At the r2SCAN+U level, Ti4Cu3Li2Na3O12 (P-1) shows a calculated band gap of 2.14 eV.

At the DFT-HSE06 level, InAsS (Pnma) shows a calculated band gap of 1.60 eV.

According to vdW-DF3-opt2, RuTa2KTe3 (Pm) has a calculated band gap of 0.00 eV.

At the r2SCAN+rVV10 level, YAgTe2 (P-421m) shows a calculated band gap of 1.06 eV.

According to r2SCANh, Ti2In2O7 (Fd-3m) has a calculated band gap of 1.91 eV.

At the DFT-HSE06 level, TaZrLaSrO4N2 (P21) shows a calculated band gap of 3.15 eV.

At the HSE06+D3 level, ordered In0.5Ga0.5Te (I4/mcm) shows a calculated band gap of 0.00 eV.

At the DFT-r2SCAN level, GaMo2Nb (Fm-3m) shows a calculated band gap of 0.00 eV.

At the DFT-HSE06 level, Bi2SiTe4 (R-3m) (remark: without spin-orbit coupling) shows a calculated band gap of 0.88 eV.

According to DFT-HSE06, ordered Mg0.5Zn0.5Se (Pmn21) has a calculated band gap of 2.98 eV.

At the DD-RSH-CAM with spin-orbit coupling level, CdCu2SiSe2S2 (C2) shows a calculated band gap of 2.39 eV.

According to DD-r2SCANH with spin-orbit coupling, SnCs2Br2F2 (Pnma) has a calculated band gap of 5.80 eV.

According to DFT-HSE06, Na5Ca4As4O16F (I-4) has a calculated band gap of 5.72 eV.

At the r2SCAN+rVV10 level, LaSr2O3 (P-3m1) shows a calculated band gap of 0.00 eV.

According to DFT-HSE06, Sc10O6Se9 (C2/m) has a calculated band gap of 1.46 eV.

According to r2SCAN+rVV10, BiIn4Te2 (I41/amd) has a calculated band gap of 0.00 eV.

According to DFT-HSE06, PbCa3Te4 (Pm-3m) has a calculated band gap of 1.62 eV.

According to DFT-HSE06, GaAgTeS (Pna21) has a calculated band gap of 1.65 eV.

According to DFT-HSE06, Sr2TiTa2WO12 (P3) has a calculated band gap of 5.25 eV.

At the DFT-HSE06 level, Pd6ThO8 (Fm-3m) shows a calculated band gap of 2.63 eV.

According to DFT-r2SCAN, PbTi2O5 (Pbam) has a calculated band gap of 2.07 eV.

According to DFT-HSE06, Ba4YBi2TaO12 (Cm) has a calculated band gap of 2.47 eV.

At the DFT-r2SCAN level, GaGeCN (P3m1) shows a calculated band gap of 2.32 eV.

According to DFT-HSE06, W2Be3Gd2O12 (I41/acd) has a calculated band gap of 4.05 eV.

At the DFT-HSE06 level, spinel Sc2ZnO4 shows a calculated band gap of 4.88 eV.

According to DFT-r2SCAN, Sr2Pb3Si3O11 (P-6) has a calculated band gap of 3.45 eV.

At the G0W0 with spin-orbit coupling level, In4AsP3 (P63mc) shows a calculated band gap of 1.18 eV.

At the DFT-r2SCAN level, hafnium monosilicide (HfSi) (Cmcm) shows a calculated band gap of 0.00 eV.

At the DFT-HSE06 level, ordered Ag2Mg0.5Cd0.5GeTe4 (P-4) shows a calculated band gap of 0.93 eV.

At the r2SCAN+U level, TiPd2O6 (Pnnm) shows a calculated band gap of 0.34 eV.

At the DFT-HSE06 level, MnCN2 (R-3m) shows a calculated band gap of 3.33 eV. When it is measured, the band gap is 3.4 eV (powder, 295 K, N K-edge X-ray emission and absorption).

At the r2SCAN+rVV10 level, InNaSb4 (F222) shows a calculated band gap of 1.16 eV.